DFT results

When a nanosheet of Te2W (in-plane uniaxial ε = +1.6%, ⊥ shortest lattice translation, other dimensions kept constant) is calculated with HSE06@PBE, the ionization energy is 4.79 eV.

We ran PET-OMAD-S (machine-learned potential) on Ga2InP2Sb (P3m1) and found that its bulk modulus is 61 GPa.

We ran MACE-MPA-0 (machine-learned potential) on AgGa3Sm (I-4m2) and found that its volume is 19.9 Å³/atom.

When AlO6TlZr2 (Amm2) is calculated with DFT (PBEsol), the lattice constant a is 7.329 Å, the lattice constant b is 5.723 Å, the lattice constant c is 8.469 Å, the density is 4.767 g/cm³ and the mean distance to the nearest neighbour is 1.968 Å.

We ran PBE+D3(BJ) on S4VW (P-6m2) and found that its density of states within about 0.2 eV of the Fermi level is 0.312 states/eV per atom, its spin polarisation near the Fermi level is -36.18 % and its largest spin moment on one atom is 0.678 μB.

We ran r2SCAN meta-GGA on β-Sn and found that its volume is 27.5 Å³/atom. Experiment gives it a volume of 27.05 Å³/atom (diffraction).

We ran DFT (PBEsol) on Nb2NiSi8Ti5 (Pm) (+2% (001) biaxial strain) and found that its calculated band gap is 0.00 eV.

We ran DFT-LDA on Ge2N4Sn (Pm) (remark: doubtful: it includes the strain energy of another functional's geometry) and found that its formation energy is -0.20 eV/atom.

When ZrTi3Si4 (Pm) is calculated with DFT (PBE), the lattice constant a is 5.100 Å, the lattice constant b is 3.689 Å, the lattice constant c is 6.673 Å, the density is 4.592 g/cm³, the mean distance to the nearest neighbour is 2.520 Å and the β of the conventional cell is 90.60 °.

When Ta10Ge3Si3 (Fmm2) is calculated with PET-OMat-S (machine-learned potential), the shear modulus (Hill average) is 103.8 GPa, the Young's modulus (Hill average) is 265.7 GPa, the Poisson's ratio (Hill average) is 0.280, the longitudinal speed of sound in a polycrystal is 5.051 km/s, the transverse speed of sound in a polycrystal is 2.790 km/s and the elastic Debye temperature is 364.0 K.

When ordered Hf0.6Zr0.4N (R-3m) (+2% [1-100] uniaxial strain) is calculated with DFT-LDA, the density of states within about 0.2 eV of the Fermi level is 0.322 states/eV per atom.

We ran DFT (PBE) on In8SSeTe6 (Cmm2) and found that its longest distance from Te to its first shell of neighbours is 2.862 Å.

When CaO6SrTi2 (Amm2) is calculated with MACE-MPA-0 (machine-learned potential), the volume is 12.2 Å³/atom.

When rutile (O2Ti) (+0.5% (001) biaxial strain) is calculated with DFT (PBEsol), the energy relative to the unstrained cell is 0.554 meV/atom and the mean in-plane stress, positive in tension is 1.812 GPa.

We ran DFT (PBE) on cuprite (Cu2O) (+2.4% (110) biaxial strain) and found that its calculated smallest direct gap is 0.280 eV. In the lab, unstrained Cu2O (cuprite, Pn-3m) shows a band gap of 2.1 eV.

We ran DFT (PBEsol) on AlAsIn5P5 (P3m1) (+0.8% [1-100] uniaxial strain) and found that its hole mass (harmonic mean over directions) is 0.134 m_e, its energy relative to the unstrained cell is 0.441 meV/atom and its uniaxial stress, positive in tension is 0.712 GPa.

We ran optB88-vdW on BiCl2CuSe (Cmcm) and found that its calculated band gap is 0.67 eV. Experimentally, BiCl2CuSe (Pnma) has a band gap of 1.33 eV (powder, 300 K, diffuse reflectance).

We ran PET-OMat-S (machine-learned potential) on Pb2ZrTiO6 (P4mm) (+1.2% biaxial strain in the (001) plane) and found that its energy relative to the unstrained cell is 1.059 meV/atom and its mean in-plane stress, positive in tension is 1.128 GPa.

We ran SevenNet-l3i5+D3(BJ) (machine-learned potential) on GeO4Ti (F-43m) and found that its formation energy is -2.25 eV/atom.

We ran DFT-LDA on O4RuTa (Pmmm) and found that its density of states within about 0.4 eV of the Fermi level is 0.585 states/eV per atom.

When Al2N4ScY (P2/m) (-0.5% (001) biaxial strain) is calculated with SevenNet-0 (machine-learned potential), the lowest optical phonon at the zone centre (negative if imaginary) is 111.6 cm⁻¹.

We ran r2SCAN meta-GGA on HfO6PbSr2 (Fm-3m) and found that its density is 7.547 g/cm³, its mean distance to the nearest neighbour is 2.230 Å, its lattice constant a is 8.331 Å and its mean distance from the Hf site to its 6 nearest neighbours is 2.040 Å.

When AuBi4 (Ccce) is calculated with DFT (PBEsol), the density is 11.80 g/cm³, the mean distance to the nearest neighbour is 2.936 Å, the lattice constant a is 6.613 Å, the lattice constant b is 13.04 Å, the lattice constant c is 6.740 Å and the mean distance from the Bi site to its 4 nearest neighbours is 3.127 Å.

When O4Sc2Zn spinel (+1% (001) biaxial strain) is calculated with B3LYP, the calculated smallest direct gap is 5.164 eV.